DFT results

At the HSE06@PBE level, Ga2AlN3 [Immm] (-1% uniaxial strain along [001]) shows a computed band-gap energy of 2.6 eV. In experiments on Ga2AlN3 (alloy, P63mc), the band gap is 4.09 eV (film, photoluminescence peak).
According to GLLB-SC, a two-dimensional structure of BiSbIBr₅ (under an in-plane biaxial strain of +0.75%) has a computed band-gap energy of 4.0 eV.
At the revPBE level, WTa₃O₈ [Cmmm] (+1% isotropic strain within the (001) plane) shows a computed band-gap energy of 0.0 eV.
According to PBE, GaAlO₃ [R32] (uniaxially strained by +3.6% along [0001]) has a computed band-gap energy of 3.5 eV. In experiments on GaAlO3 (alloy, R-3c), the band gap is 6.45 eV (film, XPS energy-loss onset).
According to PBE, LuAlO3 [R-3] has a computed band-gap energy of 5.0 eV.
At the PBE+D3(BJ) level, HgPCl [Cm] (lattice parameters set to HgPBr values) shows a computed band-gap energy of 0.0 eV.
According to PBEsol, InScAlN₃ [Cm] has a computed band-gap energy of 1.8 eV.
At the revPBE+D3(BJ) level, Rb₂Te [P6₃/mmc] (at 3 GPa) shows a computed band-gap energy of 2.0 eV. When Rb2Te (phase not stated) at ambient pressure is measured, the band gap is 3.3 eV.